Q: What does SevenNet-0 (machine-learned potential) give for Al3InP4 [P-43m]?
A: The S-wave velocity of the polycrystalline material is 3.321 km/s and the Debye temperature Θ_D from the average sound velocity is 394.4 K.

Task: estimate the PBE result for ordered Zn0.75Cd0.25O [#215].
Answer: S-wave velocity of the polycrystalline material 2.352 km/s and Debye temperature Θ_D from the average sound velocity 332.9 K

Q: What does MACE-MPA-0 (machine-learned potential) give for Co4HfZrSiGe3 [Amm2]?
A: The S-wave velocity of the polycrystalline material is 2.909 km/s and the Debye temperature Θ_D from the average sound velocity is 398.8 K.

Q: What does PET-MAD-S 1.6 (machine-learned potential) give for NbMoSi3C5 [#8]?
A: The S-wave velocity of the polycrystalline material is 4.137 km/s and the Debye temperature Θ_D from the average sound velocity is 608.7 K.

Task: estimate the PBE result for Na2BiSbO6 [R3].
Answer: S-wave velocity of the polycrystalline material 2.338 km/s and Debye temperature Θ_D from the average sound velocity 319.8 K

Task: estimate the SevenNet-l3i5+D3(BJ) (machine-learned potential) result for Mg3ZnCd2S3Se3 [#157].
Answer: S-wave velocity of the polycrystalline material 1.963 km/s and Debye temperature Θ_D from the average sound velocity 227.2 K

Task: estimate the PBEsol result for Na2Sb2TeSe3 [#6].
Answer: S-wave velocity of the polycrystalline material 2.044 km/s and Debye temperature Θ_D from the average sound velocity 226.3 K

Task: estimate the PET-OMat-S (machine-learned potential) result for MgMn6SnGe5 [#187].
Answer: S-wave velocity of the polycrystalline material 3.072 km/s and Debye temperature Θ_D from the average sound velocity 412.8 K

Task: estimate the PET-OMat-S (machine-learned potential) result for TaNb5CN2 [#8].
Answer: S-wave velocity of the polycrystalline material 3.310 km/s and Debye temperature Θ_D from the average sound velocity 458.6 K

Task: estimate the MACE-MPA-0 (machine-learned potential) result for Pt2CoNi5 [#71].
Answer: S-wave velocity of the polycrystalline material 2.780 km/s and Debye temperature Θ_D from the average sound velocity 400.3 K

Q: What does MACE-MPA-0 (machine-learned potential) give for Ca2CrMoO8 [#119]?
A: The S-wave velocity of the polycrystalline material is 2.719 km/s and the Debye temperature Θ_D from the average sound velocity is 369.2 K.

Q: What does Stillinger-Weber (force field) give for Zn4CdS4Se [#8]?
A: The S-wave velocity of the polycrystalline material is 2.645 km/s and the Debye temperature Θ_D from the average sound velocity is 317.2 K.

Q: What does SevenNet-l3i5 (machine-learned potential) give for HfZrTi2VN5 [#44]?
A: The S-wave velocity of the polycrystalline material is 3.830 km/s and the Debye temperature Θ_D from the average sound velocity is 582.7 K.

Task: estimate the PBE result for Na4SeSO8 [#22].
Answer: S-wave velocity of the polycrystalline material 2.695 km/s and Debye temperature Θ_D from the average sound velocity 371.3 K

Q: What does SevenNet-0 (machine-learned potential) give for Sc2In4O9 [Cm]?
A: The S-wave velocity of the polycrystalline material is 2.580 km/s and the Debye temperature Θ_D from the average sound velocity is 375.0 K.

Task: estimate the PBEsol+D3(BJ) result for ordered HgTe0.25S0.75 [#215].
Answer: S-wave velocity of the polycrystalline material 1.203 km/s and Debye temperature Θ_D from the average sound velocity 135.9 K

Task: estimate the SevenNet-l3i5+D3(BJ) (machine-learned potential) result for Mg7ZnS6SeTe [Cm].
Answer: S-wave velocity of the polycrystalline material 2.394 km/s and Debye temperature Θ_D from the average sound velocity 280.6 K

Q: What does MACE-MPA-0+D3(BJ) (machine-learned potential) give for TiVP4O14 [#1]?
A: The S-wave velocity of the polycrystalline material is 3.505 km/s and the Debye temperature Θ_D from the average sound velocity is 491.0 K.

Task: estimate the PET-OMAD-S (machine-learned potential) result for Cs2TeBr3Cl3 [Fmm2].
Answer: S-wave velocity of the polycrystalline material 1.180 km/s and Debye temperature Θ_D from the average sound velocity 120.9 K

Q: What does MACE-MPA-0 (machine-learned potential) give for Zr4H7O [#215]?
A: The S-wave velocity of the polycrystalline material is 2.932 km/s and the Debye temperature Θ_D from the average sound velocity is 462.4 K.

Task: estimate the PBEsol result for PdNiGeSi [#25].
Answer: S-wave velocity of the polycrystalline material 2.449 km/s and Debye temperature Θ_D from the average sound velocity 345.6 K

Q: What does PET-MAD-S 1.6 (machine-learned potential) give for Ba3SrSi4N8 [#8]?
A: The S-wave velocity of the polycrystalline material is 2.612 km/s and the Debye temperature Θ_D from the average sound velocity is 355.1 K.

Q: What does PET-OMAD-S (machine-learned potential) give for MgZn3Se4 [P-43m]?
A: The S-wave velocity of the polycrystalline material is 2.217 km/s and the Debye temperature Θ_D from the average sound velocity is 258.8 K.

Q: What does LDA give for In3GaSb4 [P-43m] (remark: doubtful)?
A: The S-wave velocity of the polycrystalline material is 1.654 km/s and the Debye temperature Θ_D from the average sound velocity is 174.1 K.

Q: What does PET-MAD-S 1.6 (machine-learned potential) give for Ba4Y2ScInSe10 [#8]?
A: The S-wave velocity of the polycrystalline material is 2.003 km/s and the Debye temperature Θ_D from the average sound velocity is 213.3 K.

Q: What does PET-OMat-S (machine-learned potential) give for Mg3ZnGe2Si2N8 [#1]?
A: The S-wave velocity of the polycrystalline material is 4.867 km/s and the Debye temperature Θ_D from the average sound velocity is 715.4 K.

Q: What does MACE-MPA-0 (machine-learned potential) give for Ca2SiCO6 [#155]?
A: The S-wave velocity of the polycrystalline material is 3.240 km/s and the Debye temperature Θ_D from the average sound velocity is 452.5 K.

Task: estimate the PBEsol result for Ti4Co4SbAs3 [#215].
Answer: S-wave velocity of the polycrystalline material 3.569 km/s and Debye temperature Θ_D from the average sound velocity 482.4 K

Task: estimate the PBEsol result for Al5P2As3 [I-4m2].
Answer: S-wave velocity of the polycrystalline material 3.615 km/s and Debye temperature Θ_D from the average sound velocity 428.2 K

Task: estimate the MACE-MPA-0 (machine-learned potential) result for SiAsPO7 [#4].
Answer: S-wave velocity of the polycrystalline material 4.619 km/s and Debye temperature Θ_D from the average sound velocity 695.8 K

Task: estimate the MACE-MPA-0 (machine-learned potential) result for YAl3P2N2 [Cm].
Answer: S-wave velocity of the polycrystalline material 3.338 km/s and Debye temperature Θ_D from the average sound velocity 434.7 K

Q: What does optB88-vdW give for ordered Ta0.5Nb0.5 [#221]?
A: The S-wave velocity of the polycrystalline material is 1.829 km/s and the Debye temperature Θ_D from the average sound velocity is 234.6 K.
As measured, Ta0.5Nb0.5 (alloy, Im-3m) has a Debye temperature of 260 K (calorimetric, low-temperature specific heat).